BaCa₂C₃N₆ [C2/m] was studied in PET-OMAD-S (machine-learned potential), where its Debye temperature from elastic wave velocities equals 316.5 K.
BeHgGeSe₄ [I4̄] was studied in HISS, where its Debye temperature from elastic wave velocities equals 244.4 K.
Pd₂PtCu [P4/mmm] was studied in HSE, where its Debye temperature from elastic wave velocities equals 259.4 K.
Al₄TiSnO₁₀ [Amm2] was studied in PBE0-1/3, where its Debye temperature from elastic wave velocities equals 724.6 K.
Ca2RhPdGa [Imm2] was studied in GGA-PBEsol, where its Debye temperature from elastic wave velocities equals 287.8 K.
Within GGA-PBEsol, VPdGa2 [P4/mmm] is found to have a Debye temperature from elastic wave velocities of 346.3 K.
Within GGA-PBEsol, MgCdHgSe₃ [P4̄m2] is found to have a Debye temperature from elastic wave velocities of 177.9 K.
HfRhPdZn [I4̄m2] was studied in HSE, where its Debye temperature from elastic wave velocities equals 317.2 K.
Within GGA-PBEsol, KSnSb [R3m] is found to have a Debye temperature from elastic wave velocities of 183.8 K.
SnPtGe [F4̄3m] was studied in GGA-PBEsol, where its Debye temperature from elastic wave velocities equals 159.5 K.
Within BEEF-vdW, LiAlSe₂ [R3̄m] is found to have a Debye temperature from elastic wave velocities of 364.2 K.
Within HSE, TaRh₂Ni [P4/mmm] is found to have a Debye temperature from elastic wave velocities of 425.8 K.
Within GGA-PBEsol, TaNbSi [Fmmm] is found to have a Debye temperature from elastic wave velocities of 427.9 K.
Within GGA-PBEsol, ordered Cd₀.₂Zn₀.₈S₀.₆Te₀.₄ [R3m] is found to have a Debye temperature from elastic wave velocities of 254.9 K.
HgGeS [P3m1] was studied in GGA-PBEsol, where its Debye temperature from elastic wave velocities equals 109.5 K.
Ba₄PBiO [I4mm] was studied in HSEsol, where its Debye temperature from elastic wave velocities equals 191.7 K.
Within GGA-PBEsol, Y₂C electride is found to have a Debye temperature from elastic wave velocities of 284.9 K.
Within GGA-PBEsol, Ca₂SeF₂ [I4/mmm] is found to have a Debye temperature from elastic wave velocities of 353.7 K.
Within GGA-PBEsol, Mo₂SiP [P4mm] is found to have a Debye temperature from elastic wave velocities of 620.1 K.
InGa₂NSb₂ [Cm] was studied in GGA-PBEsol, where its Debye temperature from elastic wave velocities equals 252.1 K.
Within GGA-PBEsol, Lu₂SiSe [P4/mmm] is found to have a Debye temperature from elastic wave velocities of 282.8 K.
In the lab, TiAl3 (I4/mmm) shows a Debye temperature of 681 K (single crystal, 295 K, from elastic constants, ultrasonic velocities). TiAl₃ [Pmmm] was studied in r²SCAN, where its Debye temperature from elastic wave velocities equals 626.4 K.
AlB₂P₂As [Imm2] was studied in SevenNet-0 (machine-learned potential), where its Debye temperature from elastic wave velocities equals 471.0 K.
Within GGA-PBEsol, Mg₂LaCdP₃ [P6₃/mmc] is found to have a Debye temperature from elastic wave velocities of 337.9 K.